Calculated properties

Calculations on Li5NCl2 (space group I-4m2, #119) with r2SCAN+D4 yield a calculated energy band gap of 2.39 eV.
Calculations on AlIn2LiF6 (space group Fm-3m, #225) with DFT-r2SCAN yield an enthalpy of formation of -2.85 eV per atom.
Calculations on NbLaN2S (space group P4mm, #99) with DFT-PBE yield a total magnetic moment per atom of 0.00 μB/atom.
With DFT-r2SCAN, we obtain for D03-ordered triiron aluminide a volume of 12.1 Å³/atom.
Calculations on HgCaGeO4 (space group Cmcm, #63) with DFT-r2SCAN yield a density of 6.42 g cm⁻³ and a crystal binding energy relative to isolated atoms of 4.46 eV per atom.
Calculations on Sr2AlSbO6 (space group Fm-3m) with G0W0 with the Bethe-Salpeter equation (from r2SCAN) yield a calculated optical energy gap from BSE on top of G0W0 of 4.76 eV, a lowest G₀W₀-BSE excitation energy at Q = 0 of 4.76 eV and a calculated binding energy of the exciton associated with the optical gap of 0.31 eV.
With PBEsol with the coupling to phonons, we obtain for AlAg5O2 (space group P-3m1, #164) a Sommerfeld coefficient of 3.41 mJ/(mol K²).
Calculations on cation-ordered rock salt lithium orthoniobate with r2SCAN+rVV10 (remark: with a line 88% as strong at 149 cm⁻¹) yield a frequency of the most intense Raman mode in the 120–400 cm⁻¹ range of 342 cm⁻¹.
Calculations on W2Nb2MgO12 (space group R3, #146) with DFT-r2SCAN yield an enthalpy of formation of -2.61 eV per atom.
Calculations on Na2SeO4 (sodium selenate) (space group Fddd, #70) with r2SCAN+rVV10 yield a maximum zone-center phonon frequency without the nonanalytic correction of 895 cm⁻¹, a frequency of the most intense Raman mode in the 700–1400 cm⁻¹ range of 849 cm⁻¹, a scattering efficiency S of the strongest band at Raman shifts from 700 to 1400 cm⁻¹ of 157.9 10⁻⁹ per cm and steradian, a total Raman scattering efficiency in the 700–1400 cm⁻¹ range (excluding LO modes) of 208.0 10⁻⁹ per cm and steradian and an integrated intensity of the strongest Raman peak between 700 and 1400 cm⁻¹ relative to the whole spectrum of 55 %.
Calculations on TlCs3Br4 (space group Pmmm, #47) with r2SCAN+rVV10 yield a calculated energy band gap of 3.68 eV.
Calculations on LaB2 (space group P6/mmm, #191) with DFT-r2SCAN yield a calculated energy band gap of 0.00 eV.
Calculations on I-copper tungsten sulfide with DFT-r2SCAN yield a density of 4.68 g cm⁻³, a decomposition energy (negative if stable) of 7 meV/atom and a crystal binding energy relative to isolated atoms of 4.49 eV per atom.
Calculations on Li2ICl (space group Fd-3m, #227) with HSE06, on the structure from r2SCAN+rVV10, of the electrons alone, at long wavelengths yield a birefringence at the HSE06 level of 0.000 and a n (HSE06) of 1.857.
Calculations on BaNa2H3I (space group I4mm, #107) with rev-vdW-DF2 yield a total magnetic moment per atom of 0.00 μB/atom.
With DFT-HSE06, we obtain for WLi4O5 (space group I4/m, #87) a volume of 8.8 Å³/atom.
Calculations on Th2CPo (space group R-3m, #166) with r2SCAN+rVV10 yield a total magnetic moment per atom of 0.00 μB/atom.
Calculations on Nb2CSe2 (space group R-3m, #166) with r2SCAN+D4 yield a volume of 17.5 Å³/atom.
Calculations on NaNO (space group C2/m) with vdW-DF-cx yield a total magnetic moment per atom of 0.00 μB/atom.
With DFT-HSE06, we obtain for Cu2GeS3 (copper germanium sulfide) (space group Imm2, #44) (no spin) a calculated energy band gap of 0.75 eV. Measurements on Cu2GeS3 (Cc) find a band gap of 1.59 eV (exciton photoluminescence).
With a learned potential, on a structure that the potential relaxed and DFT didn't, we obtain for HfZrNb4 (space group P-3m1) a mean atomic volume of the structure optimised with a machine-learned potential and not with DFT of 19.25 Å³/atom, a ΔEf with both energy and relaxation from an ML potential instead of DFT of 0.067 eV per atom and a MLP-predicted formation energy with respect to competing phases for a structure relaxed by the MLP only, without DFT of 74 meV/atom.
Calculations on CsGeI3 (cesium germanium iodide) (space group Amm2, #38) with r2SCAN+rVV10 yield a density of 4.66 g cm⁻³, a decomposition energy (negative if stable) of -12 meV/atom and a crystal binding energy relative to isolated atoms of 2.77 eV per atom.
With DFT-r2SCAN, we obtain for HgCsP (space group Cmcm, #63) a r2SCAN electronic dielectric constant of 5.88.
With r2SCAN+rVV10, we obtain for BaSrTiGeO6 (space group Pmmm) a density of 6.21 g cm⁻³, a decomposition energy (negative if stable) of 36 meV/atom and a crystal binding energy relative to isolated atoms of 6.03 eV per atom.
With DFT-HSE06, we obtain for TlCuSb2Te4 (space group R3m) a calculated minimum direct energy gap of 0.72 eV.
With DD-RSH-CAM with spin-orbit coupling, we obtain for PbI2 (space group Fd-3m) a calculated energy band gap of 3.05 eV. As measured, PbI2 (P-3m1) has a band gap of 2.4 eV (approximate).
With r2SCAN+rVV10, we obtain for ThAl2 (space group P6/mmm) a maximum Drude plasma frequency of 2.20 eV and a plasma frequency ratio (largest/intermediate) of 1.0.
With DFT-r2SCAN, we obtain for spinel Al2HgS4 a total magnetic moment per atom of 0.00 μB/atom.
Calculations on RbCl3 (space group Pnma, #62) with DFT-HSE06 yield a calculated minimum direct energy gap of 4.04 eV.
Calculations on Zr2Pt3AgSb3 (space group Imm2) with r2SCAN+rVV10 yield a conduction-band density of states effective mass of 0.67 m_0, a m*e along the lightest axis of 0.57 m_0, a maximum directional electron effective mass of 1.45 m_0, an energy of the next band above the CBM at the same k-point, relative to the CBM of 0.53 eV, a hole density-of-states effective mass of 0.60 m_0 and a smallest principal effective mass of holes of 0.15 m_0.
With Boltzmann equation in PET-MAD (on a structure that the potential relaxed and DFT didn't), we obtain for HfTeSe (space group P3m1, #156) (temperature: 300) a direction-averaged lattice thermal conductivity at 300 K from the phonon BTE with a machine-learning interatomic potential of 4.70 W/m·K, a largest principal value of the lattice thermal conductivity tensor at 300 K (machine learning interatomic potential, phonon BTE) of 6.80 W/m·K, a Boltzmann-transport lattice thermal conductivity κl along the poorest-conducting direction at 300 K from a machine-learned force field of 0.50 W/m·K, a highest-to-lowest directional ratio of lattice thermal conductivity κl at 300 K obtained by solving the BTE with a machine learning potential (MLP) of 12.99, a direction-averaged LTC in the isotopically pure limit at 300 K (MLP-based phonon BTE) of 4.80 W/m·K and a MLIP-BTE average phonon linewidth normalized by frequency at 300 K of 1.8 %.
Calculations on Sn12As2P7 (space group P-3m1) with DFT-r2SCAN yield a density of 5.96 g cm⁻³, a crystal binding energy relative to isolated atoms of 3.28 eV per atom and a Fermi-level density of states of 0.23 per eV per atom.